Calculated properties

Pd7Cd (space group Fm-3m)
functional: GFN1-xTB (tight binding)
remark: without LO-TO splitting
highest zone-center phonon frequency: 189 cm-1

PbMn2F6 (space group P-31m), spins alternating (0001) planes
functional: LAK
net magnetic moment: 0.0 μB/atom

SrBi2O6 (space group P-31m)
functional: HSE06
calculated smallest direct gap: 2.850 eV
median energy of the optical transitions: 8.693 eV

MgCdS2 (space group P3m1)
functional: HSE06
volume: 24 Å³/atom

Sr4ZnCdGe4O2S12 (space group P-4)
functional: r2SCAN+rVV10
volume: 23 Å³/atom

Sc3VRu4 (space group R-3m), -0.75% biaxial strain parallel to (0001)
functional: WC
calculated band gap: 0.0 eV

TiNi (space group R-3m)
functional: PET-OMat-S (machine-learned potential)
remark: doubtful: it relaxed to a cell whose proportions differ from the given one's by over 8%
energy relative to the P4/nmm structure: 203.6 meV/atom

Nb4Mn4Ni4Tl3Ga (space group P-43m)
functional: TM
remark: not the ground state; doubtful
formation energy: 0.1 eV/atom

BaIrGeO6 (space group P312)
functional: revTPSS
net magnetic moment: 0.3 μB/atom

NaScSe2 (space group P63/mmc)
functional: PET-OMAD-S (machine-learned potential)
elastic constant C44: 16.09 GPa
Poisson's ratio (Hill average): 0.286
longitudinal speed of sound in a polycrystal: 4.298 km/s
transverse speed of sound in a polycrystal: 2.351 km/s
elastic Debye temperature: 275.4 K

ilmenite LiNbO3
functional: HSE06
volume: 11 Å³/atom
measured: volume 11.26 Å³/atom (diffraction)

Zn2SiTe4 (space group I-42m)
functional: r²SCAN
formation energy: -0.4 eV/atom